Crystal  Space group  Method  Remark  Result  lab value
α-VIr  -  HSE06+D3  -  lattice parameter a 5.607 angstrom; unit cell dimension b 6.618 angstrom; length of lattice vector c 2.787 angstrom  a = 5.791, b = 6.756, c = 2.796 Å (diffraction, on the paper's own axes)
zircon-type NdVO$_4$  -  LAK  -  lattice parameter a 7.392 angstrom; length of lattice vector c 6.500 angstrom  a = 7.331, c = 6.436 Å (zircon, powder XRD Rietveld)
β-LiGaO$_2$  -  vdW-DF-cx  -  lattice parameter a 5.421 angstrom; unit cell dimension b 6.401 angstrom; length of lattice vector c 5.043 angstrom  a = 5.402, b = 6.372, c = 5.007 Å (orthorhombic wurtzite-like, 300 K, Pna21 setting, on the paper's own axes)
LuCd$_4$O(BO$_3$)$_3$  Cm, monoclinic  r²SCAN  -  lattice parameter a 7.920 angstrom; unit cell dimension b 15.716 angstrom; length of lattice vector c 3.444 angstrom; β angle 99.70 °  -
SmScO3  Pnma  optB86b-vdW  -  lattice parameter a 5.777 angstrom; unit cell dimension b 7.956 angstrom; length of lattice vector c 5.511 angstrom  a = 5.759, b = 7.963, c = 5.528 Å (orthorhombic perovskite, Pnma setting, powder X-ray diffraction, on the paper's own axes)
CeVO4  I41/amd  optB86b-vdW  -  lattice parameter a 7.308 angstrom; length of lattice vector c 6.452 angstrom  a = 7.399, c = 6.496 Å (zircon)
YNiAl  P$\bar{6}$2m, hexagonal  revTPSS  -  lattice parameter a 6.887 angstrom; length of lattice vector c 3.888 angstrom  a = 7.04, c = 3.84 Å (ZrNiAl type)
calomel (HgCl)  -  r²SCAN+D4  -  lattice parameter a 4.465 angstrom; length of lattice vector c 11.014 angstrom  a = 4.45, c = 10.89 Å (calomel, tetragonal)
Pb$_4$FeSb$_6$S$_{14}$  P2$_1$/c, monoclinic  vdW-DF-cx  it relaxed far from the starting structure  lattice parameter a 3.858 angstrom; unit cell dimension b 18.984 angstrom; length of lattice vector c 15.524 angstrom; β angle 90.24 °  -
lacunar spinel GaNb$_4$S$_8$  -  AM05  -  lattice parameter a 9.933 angstrom  a = 10.02 Å (X-ray diffraction)
zinc-blende CuBr  -  PBE0  -  lattice parameter a 5.726 angstrom  a = 5.69 Å (zinc blende, 300 K, X-ray diffraction)
K$_2$Sn$_2$S$_5$  C2/c, monoclinic  LDA  -  lattice parameter a 10.909 angstrom; unit cell dimension b 7.566 angstrom; length of lattice vector c 11.371 angstrom; β angle 107.67 °  -
ZrCl$_4$  P2/c, monoclinic  r²SCAN+D4  -  lattice parameter a 6.366 angstrom; unit cell dimension b 7.477 angstrom; length of lattice vector c 6.278 angstrom; β angle 108.90 °  a = 6.361, b = 7.407, c = 6.256 Å (X-ray diffraction, on the paper's own axes)
Tl$_3$AsSe$_3$  R3m, rhombohedral  optB88-vdW  -  lattice parameter a 10.056 angstrom; length of lattice vector c 7.182 angstrom  a = 9.87, c = 7.094 Å (single crystal)
α-Na$_2$B$_4$O$_7$  -  r²SCAN  -  lattice parameter a 6.517 angstrom; unit cell dimension b 8.614 angstrom; length of lattice vector c 10.451 angstrom; angle between the b and c axes 93.11 °; β angle 94.79 °; γ 90.56 °  -
tetragonal spinel ZnMn$_2$O$_4$  -  r²SCAN  -  lattice parameter a 5.699 angstrom; length of lattice vector c 9.264 angstrom  a = 8.092 Å (tetragonally distorted spinel)
Eu$_3$S$_4$  I$\bar{4}$3d, cubic  BLYP  -  lattice parameter a 8.779 angstrom  a = 8.527 Å (Th3P4 type)
SrB$_4$O$_7$  Pmn2$_1$, orthorhombic  SCAN  -  lattice parameter a 10.679 angstrom; unit cell dimension b 4.416 angstrom; length of lattice vector c 4.227 angstrom  a = 10.706, b = 4.431, c = 4.237 Å (diffraction, on the paper's own axes)
KEuPSe$_4$  P2$_1$/m, monoclinic  vdW-DF3-opt2  -  lattice parameter a 6.770 angstrom; unit cell dimension b 6.859 angstrom; length of lattice vector c 8.911 angstrom; β angle 107.96 °  a = 6.847, b = 6.952, c = 9.044 Å (crystal structure refinement, on the paper's own axes)
ErAu  Pm-3m  SCAN  -  lattice parameter a 3.501 angstrom  a = 3.527 Å (diffraction)
ZrB12  Fm-3m  r²SCAN  -  lattice parameter a 7.392 angstrom  a = 7.408 Å
orthorhombic SrHfO$_3$  Pnma, orthorhombic  MS2  -  lattice parameter a 5.787 angstrom; unit cell dimension b 8.149 angstrom; length of lattice vector c 5.757 angstrom  a = 4.069 Å (perovskite, on the paper's own axes)
MnWO4  P2/c  HSE06+D3  D3 may have made this false  lattice parameter a 4.782 angstrom; unit cell dimension b 5.720 angstrom; length of lattice vector c 4.955 angstrom; β angle 91.09 °  a = 4.823, b = 5.753, c = 4.992 Å (monoclinic wolframite, 1.5 K, diffraction, on the paper's own axes)
Pr$_2$Te$_4$O$_{11}$  C2/c, monoclinic  optB88-vdW  -  lattice parameter a 12.793 angstrom; unit cell dimension b 5.277 angstrom; length of lattice vector c 16.443 angstrom; β angle 106.28 °  -